DFT results

DFT (LDA) gives cubic SrTiO3 in Pm-3m a volume of 11 Å³/atom. Experiment gives it a volume of 11.91 Å³/atom (diffraction). DFT-PBE predicts that boron nitride in F-43m (at 3 gigapascals) (remark: without LO-TO splitting) has a highest zone-center phonon of 1038 cm-1. When BN (zinc blende (cubic), F-43m) at ambient pressure is measured, the highest zone-centre phonon is 1056 cm⁻¹ (Raman scattering). DFT (r2SCAN) gives ZnHgCdTe3 in Cm a formation energy of -0.4 eV/atom. MACE-MPA-0 (machine-learned potential) predicts that TiHfS4 in P-4m2 has an elastic constant C11 of 119.2 GPa, an elastic constant C12 of 118.4 GPa, an elastic constant C13 of 57.00 GPa, an elastic constant C33 of 112.3 GPa and an elastic constant C44 of -171.5 GPa. r²SCAN+D3(BJ)-ATM gives Ba3ZrTi2O9 in Amm2 a volume of 13 Å³/atom. hybrid DFT (HSE06) gives HfSi3O8 in P3 a theoretical smallest direct gap of 6.693 eV. DFT-PBEsol predicts that Al3Ga3In2N8 in Pm ((100) biaxial strain, ε = -1%) has a longest distance from In to its first shell of neighbours of 2.144 Å and a strain normal to the (100) plane of 0.848 %. SevenNet-0 (machine-learned potential) predicts that NiFe in R-3m (+1% biaxial strain in the (0001) plane) has an energy relative to the unstrained cell of 2.340 meV/atom and a mean in-plane stress, positive in tension of 3.221 GPa.